crystal	symmetry	case	experimental value	method	result
NiZrO3 (nickel zirconium oxide)	R-3	-	-	r²SCAN	lowest zone-center optical phonon frequency (negative if imaginary) 169.1 cm-1
MgLaSn2 intermetallic	P4/mmm	-	-	GGA-PBEsol	lowest zone-center optical phonon frequency (negative if imaginary) 68.78 cm-1
BaSrMgB2S6	Cm	ε_biax = +2% in the (100) plane	-	rev-vdW-DF2	computed minimum direct energy gap 1.759 eV
alpha-zinc diphosphide	P43212	+1.5% shear deformation between [001] and [100]	unstrained ZnP2 (P41212): refractive index 3.28 (single crystal, at 632.8 nm, in the basal plane, 293 K)	r²SCAN	lowest zone-center optical phonon frequency (negative if imaginary) 60.20 cm-1; average electronic part of the relative permittivity 9.014; mean long-wavelength refractive index 3.002